Computed values

Q: What does Boltzmann equation in r2SCAN give for orthorhombic strontium cadmium gallium oxide SrCdGa4O8 in Imm2?
A: The relative coherence contribution to the lattice thermal conductivity at 300 K (BTE, r2SCAN) is 35.44 %, the ratio of the largest to the smallest principal lattice thermal conductivity at 300 K calculated with r2SCAN is 1.19, the r2SCAN phonon thermal conductivity κph in the direction of poorest heat conduction at 300 K is 1.24 W/m·K, the mean relative phonon linewidth at 300 K (r2SCAN) is 7.5 % and the average lattice thermal conductivity at 300 K from the Boltzmann transport equation with r2SCAN is 1.39 W/m·K.

In the lab, MgSiN2 (Pna21) shows a thermal conductivity of 21.9 W/(m K) (ceramic).
Task: estimate the Boltzmann equation in r2SCAN result for orthorhombic magnesium silicon nitride.
Answer: relative coherence contribution to the lattice thermal conductivity at 300 K (BTE, r2SCAN) 0.53 %, ratio of κL in the most conductive direction to that in the least conductive at 300 K (Boltzmann transport, r²SCAN) 1.13, smallest eigenvalue of the κL tensor at 300 K (r2SCAN-BTE) 53.65 W/m·K, mean relative phonon linewidth at 300 K (r2SCAN) 0.4 % and avg. lattice thermal conductivity (LTC) at 300 K with the r2SCAN meta-GGA 58.3 W/m·K

Q: What does Boltzmann equation in r2SCAN+rVV10 give for orthorhombic Al5Sb3Te3 in Pmm2?
A: The relative coherence contribution to the lattice thermal conductivity at 300 K (BTE, r2SCAN) is 0.77 %, the κL,max/κL,min (r2SCAN+vdW, 300 K) is 2.39, the lowest directional κL at 300 K (r2SCAN+vdW) is 5.26 W/m·K, the mean phonon Γ/ω (r2SCAN+vdW, 300 K) is 0.5 % and the average lattice thermal conductivity at 300 K from the Boltzmann transport equation with r2SCAN is 8.17 W/m·K.

Q: What does Boltzmann equation in r2SCAN give for chalcopyrite BeSnAs2 in I-42d?
A: The relative coherence contribution to the lattice thermal conductivity at 300 K (BTE, r2SCAN) is 0.41 %, the ratio of κL in the most conductive direction to that in the least conductive at 300 K (Boltzmann transport, r²SCAN) is 1.11, the r2SCAN phonon thermal conductivity κph in the direction of poorest heat conduction at 300 K is 24.0 W/m·K, the mean fractional phonon linewidth at T = 300 K from r²SCAN Boltzmann transport calculations is 0.27 % and the average lattice thermal conductivity at 300 K from the Boltzmann transport equation with r2SCAN is 25.80 W/m·K.

Q: What does Boltzmann equation in r2SCAN+rVV10 give for orthorhombic barium indium selenide BaIn4Se7 in Pmn2_1?
A: The relative coherence contribution to the lattice thermal conductivity at 300 K (BTE, r2SCAN) is 31.80 %, the ratio of κL in the most conductive direction to that in the least conductive at 300 K (Boltzmann transport, r²SCAN) is 1.36, the smallest eigenvalue of the κL tensor at 300 K (r2SCAN-BTE) is 0.34 W/m·K, the mean fractional phonon linewidth at T = 300 K from r²SCAN Boltzmann transport calculations is 3.63 % and the average lattice thermal conductivity at 300 K from the Boltzmann transport equation with r2SCAN is 0.42 W/m·K.

Task: estimate the Boltzmann equation in r2SCAN+rVV10 result for rhombohedral MgCdTeS in R3m.
Answer: relative coherence contribution to the lattice thermal conductivity at 300 K (BTE, r2SCAN) 1.25 %, ratio of κL in the most conductive direction to that in the least conductive at 300 K (Boltzmann transport, r²SCAN) 1.55, smallest eigenvalue of the κL tensor at 300 K (r2SCAN-BTE) 5.06 W/m·K, mean fractional phonon linewidth at T = 300 K from r²SCAN Boltzmann transport calculations 1.45 %, average lattice thermal conductivity at 300 K from the Boltzmann transport equation with r2SCAN 6.91 W/m·K and average lattice thermal conductivity at 300 K for a grain size of 20 nm (r2SCAN+rVV10) 2.77 W/m·K

As measured, In4Se3 (Pnnm) has a thermal conductivity of 0.84 W/(m K) (polycrystal, 323 K, less the electrons' part, laser flash).
Task: estimate the Boltzmann equation in r2SCAN+rVV10 result for orthorhombic tetraindium triselenide in Pnnm.
Answer: relative coherence contribution to the lattice thermal conductivity at 300 K (BTE, r2SCAN) 16.34 %, ratio of κL in the most conductive direction to that in the least conductive at 300 K (Boltzmann transport, r²SCAN) 2.13, smallest eigenvalue of the κL tensor at 300 K (r2SCAN-BTE) 0.56 W/m·K, mean fractional phonon linewidth at T = 300 K from r²SCAN Boltzmann transport calculations 3.65 %, average lattice thermal conductivity at 300 K from the Boltzmann transport equation with r2SCAN 0.80 W/m·K and average lattice thermal conductivity at 300 K for a grain size of 20 nm (r2SCAN+rVV10) 0.454 W/m·K

Task: estimate the Boltzmann equation in r2SCAN+rVV10 result for monoclinic Zn2Sn2SbAs3 in C2.
Answer: relative coherence contribution to the lattice thermal conductivity at 300 K (BTE, r2SCAN) 0.82 %, ratio of κL in the most conductive direction to that in the least conductive at 300 K (Boltzmann transport, r²SCAN) 1.08, smallest eigenvalue of the κL tensor at 300 K (r2SCAN-BTE) 12.41 W/m·K, mean phonon Γ/ω (r2SCAN+vdW, 300 K) 1.0 % and average lattice thermal conductivity at 300 K from the Boltzmann transport equation with r2SCAN 13.02 W/m·K

Task: estimate the Boltzmann equation in r2SCAN result for dolomite-type SrSn(BO3)2 in R-3.
Answer: relative coherence contribution to the lattice thermal conductivity at 300 K (BTE, r2SCAN) 3.05 %, ratio of κL in the most conductive direction to that in the least conductive at 300 K (Boltzmann transport, r²SCAN) 1.56, smallest eigenvalue of the κL tensor at 300 K (r2SCAN-BTE) 5.59 W/m·K, mean relative phonon linewidth at 300 K (r2SCAN) 1.4 % and average lattice thermal conductivity at 300 K from the Boltzmann transport equation with r2SCAN 7.67 W/m·K

Task: estimate the Boltzmann equation in r2SCAN result for tetragonal silver magnesium gallium telluride AgMg2GaTe4 in I-42m.
Answer: relative coherence contribution to the lattice thermal conductivity at 300 K (BTE, r2SCAN) 2.72 %, ratio of κL in the most conductive direction to that in the least conductive at 300 K (Boltzmann transport, r²SCAN) 1.01, smallest eigenvalue of the κL tensor at 300 K (r2SCAN-BTE) 2.70 W/m·K, mean fractional phonon linewidth at T = 300 K from r²SCAN Boltzmann transport calculations 1.52 % and avg. lattice thermal conductivity (LTC) at 300 K with the r2SCAN meta-GGA 2.71 W/m·K

When GaSb (F-43m) is measured, the thermal conductivity is 0.33 W/(cm K), or 33 W/(m K) (cubic, 300 K).
Q: What does Boltzmann equation in r2SCAN+rVV10 give for zinc-blende GaSb in F-43m?
A: The relative coherence contribution to the lattice thermal conductivity at 300 K (BTE, r2SCAN) is 0.43 %, the ratio of κL in the most conductive direction to that in the least conductive at 300 K (Boltzmann transport, r²SCAN) is 1.00, the smallest eigenvalue of the κL tensor at 300 K (r2SCAN-BTE) is 37.70 W/m·K, the mean fractional phonon linewidth at T = 300 K from r²SCAN Boltzmann transport calculations is 0.48 % and the isotropically averaged lattice contribution to the thermal conductivity at 300 K (vdW-corrected r2SCAN) is 37.7 W/m·K.

Task: estimate the Boltzmann equation in r2SCAN result for CaGd2Te4 in P2/m.
Answer: relative coherence contribution to the lattice thermal conductivity at 300 K (BTE, r2SCAN) 2.95 % and mean relative phonon linewidth at 300 K (r2SCAN) 1.3 %

Task: estimate the Boltzmann equation in r2SCAN+rVV10 result for ScTe4 in P4/mcc.
Answer: relative coherence contribution to the lattice thermal conductivity at 300 K (BTE, r2SCAN) 2.17 % and mean phonon Γ/ω (r2SCAN+vdW, 300 K) 1.5 %

Measurements on CaMgSiO4 (Pnma) find a thermal conductivity of 3.18 W/(m K) (monticellite, 298 K).
Q: What does Boltzmann equation in r2SCAN give for calcium magnesium orthosilicate olivine?
A: The relative coherence contribution to the lattice thermal conductivity at 300 K (BTE, r2SCAN) is 6.26 %, the ratio of κL in the most conductive direction to that in the least conductive at 300 K (Boltzmann transport, r²SCAN) is 1.53, the smallest eigenvalue of the κL tensor at 300 K (r2SCAN-BTE) is 5.08 W/m·K, the mean fractional phonon linewidth at T = 300 K from r²SCAN Boltzmann transport calculations is 1.54 % and the average lattice thermal conductivity at 300 K from the Boltzmann transport equation with r2SCAN is 6.83 W/m·K.

Task: estimate the Boltzmann equation in r2SCAN result for rhombohedral KMgAsO4 in R-3.
Answer: relative coherence contribution to the lattice thermal conductivity at 300 K (BTE, r2SCAN) 6.67 %, ratio of κL in the most conductive direction to that in the least conductive at 300 K (Boltzmann transport, r²SCAN) 2.10, smallest eigenvalue of the κL tensor at 300 K (r2SCAN-BTE) 2.45 W/m·K, mean fractional phonon linewidth at T = 300 K from r²SCAN Boltzmann transport calculations 2.00 %, average lattice thermal conductivity at 300 K from the Boltzmann transport equation with r2SCAN 4.24 W/m·K and average lattice thermal conductivity at 300 K for a grain size of 20 nm (r2SCAN) 1.86 W/m·K

Q: What does Boltzmann equation in r2SCAN give for monoclinic disodium cyanamide in C2/m?
A: The relative coherence contribution to the lattice thermal conductivity at 300 K (BTE, r2SCAN) is 5.95 %, the ratio of κL in the most conductive direction to that in the least conductive at 300 K (Boltzmann transport, r²SCAN) is 1.51, the smallest eigenvalue of the κL tensor at 300 K (r2SCAN-BTE) is 4.17 W/m·K, the mean fractional phonon linewidth at T = 300 K from r²SCAN Boltzmann transport calculations is 3.02 % and the avg. lattice thermal conductivity (LTC) at 300 K with the r2SCAN meta-GGA is 5.36 W/m·K.

Q: What does Boltzmann equation in r2SCAN+rVV10 give for tetragonal Ag2ZnGeTe4 in I-4?
A: The relative coherence contribution to the lattice thermal conductivity at 300 K (BTE, r2SCAN) is 7.18 %, the ratio of κL in the most conductive direction to that in the least conductive at 300 K (Boltzmann transport, r²SCAN) is 1.05, the smallest eigenvalue of the κL tensor at 300 K (r2SCAN-BTE) is 1.21 W/m·K, the mean fractional phonon linewidth at T = 300 K from r²SCAN Boltzmann transport calculations is 3.96 % and the average lattice thermal conductivity at 300 K from the Boltzmann transport equation with r2SCAN is 1.26 W/m·K.

When Ga0.5Al0.5As (alloy, F-43m) is measured, the thermal conductivity is 11 W/(m K) (alloy).
Task: estimate the Boltzmann equation in r2SCAN result for CuPt-ordered Ga0.5Al0.5As in R3m.
Answer: relative coherence contribution to the lattice thermal conductivity at 300 K (BTE, r2SCAN) 0.15 %, ratio of κL in the most conductive direction to that in the least conductive at 300 K (Boltzmann transport, r²SCAN) 1.18, smallest eigenvalue of the κL tensor at 300 K (r2SCAN-BTE) 39.22 W/m·K, mean fractional phonon linewidth at T = 300 K from r²SCAN Boltzmann transport calculations 0.31 % and avg. lattice thermal conductivity (LTC) at 300 K with the r2SCAN meta-GGA 43.91 W/m·K

Task: estimate the Boltzmann equation in r2SCAN result for triclinic Cu2InAlSe3S in P1.
Answer: relative coherence contribution to the lattice thermal conductivity at 300 K (BTE, r2SCAN) 1.79 %, ratio of κL in the most conductive direction to that in the least conductive at 300 K (Boltzmann transport, r²SCAN) 1.10, smallest eigenvalue of the κL tensor at 300 K (r2SCAN-BTE) 4.73 W/m·K, mean fractional phonon linewidth at T = 300 K from r²SCAN Boltzmann transport calculations 2.80 % and avg. lattice thermal conductivity (LTC) at 300 K with the r2SCAN meta-GGA 4.96 W/m·K

Q: What does Boltzmann equation in r2SCAN give for wurtz-stannite Cu2MgSiS4?
A: The relative coherence contribution to the lattice thermal conductivity at 300 K (BTE, r2SCAN) is 3.71 %, the ratio of κL in the most conductive direction to that in the least conductive at 300 K (Boltzmann transport, r²SCAN) is 1.31, the r2SCAN phonon thermal conductivity κph in the direction of poorest heat conduction at 300 K is 4.09 W/m·K, the mean fractional phonon linewidth at T = 300 K from r²SCAN Boltzmann transport calculations is 2.70 % and the average lattice thermal conductivity at 300 K from the Boltzmann transport equation with r2SCAN is 4.79 W/m·K.

Q: What does Boltzmann equation in r2SCAN give for hexagonal BaGeTeO6 in P-6c2?
A: The relative coherence contribution to the lattice thermal conductivity at 300 K (BTE, r2SCAN) is 2.56 %, the ratio of κL in the most conductive direction to that in the least conductive at 300 K (Boltzmann transport, r²SCAN) is 2.01, the smallest eigenvalue of the κL tensor at 300 K (r2SCAN-BTE) is 5.85 W/m·K, the mean fractional phonon linewidth at T = 300 K from r²SCAN Boltzmann transport calculations is 1.03 % and the avg. lattice thermal conductivity (LTC) at 300 K with the r2SCAN meta-GGA is 9.8 W/m·K.

Q: What does Boltzmann equation in r2SCAN+rVV10 give for tetragonal copper cadmium gallium telluride CuCd2GaTe4 in I-42m?
A: The relative coherence contribution to the lattice thermal conductivity at 300 K (BTE, r2SCAN) is 2.36 %, the ratio of κL in the most conductive direction to that in the least conductive at 300 K (Boltzmann transport, r²SCAN) is 1.19, the smallest eigenvalue of the κL tensor at 300 K (r2SCAN-BTE) is 3.80 W/m·K, the mean fractional phonon linewidth at T = 300 K from r²SCAN Boltzmann transport calculations is 1.83 % and the average lattice thermal conductivity at 300 K from the Boltzmann transport equation with r2SCAN is 4.29 W/m·K.

Task: estimate the Boltzmann equation in r2SCAN result for monoclinic SrLaNiRuO6 in Pc.
Answer: relative coherence contribution to the lattice thermal conductivity at 300 K (BTE, r2SCAN) 10.08 % and mean fractional phonon linewidth at T = 300 K from r²SCAN Boltzmann transport calculations 2.46 %

Task: estimate the Boltzmann equation in r2SCAN result for monoclinic silver gold oxide AgAuO2 in P2_1/c.
Answer: relative coherence contribution to the lattice thermal conductivity at 300 K (BTE, r2SCAN) 1.86 %, ratio of κL in the most conductive direction to that in the least conductive at 300 K (Boltzmann transport, r²SCAN) 1.61, r2SCAN phonon thermal conductivity κph in the direction of poorest heat conduction at 300 K 5.59 W/m·K, mean fractional phonon linewidth at T = 300 K from r²SCAN Boltzmann transport calculations 1.32 % and average lattice thermal conductivity at 300 K from the Boltzmann transport equation with r2SCAN 6.75 W/m·K